Simulation summary

With vdW-DF-cx, we obtain for spinel iron chromium sulfide (under 4 GPa) a density of states within about 0.4 eV of the Fermi energy of 0.501 states/eV per atom, a DOS spin polarization near EF of 81.14 % and a highest spin moment of any atom of 2.908 μ_B. Experiment gives FeCr2S4 (Fd-3m) at ambient pressure an ordered moment of 4.2 μB (powder, for Fe, neutron diffraction).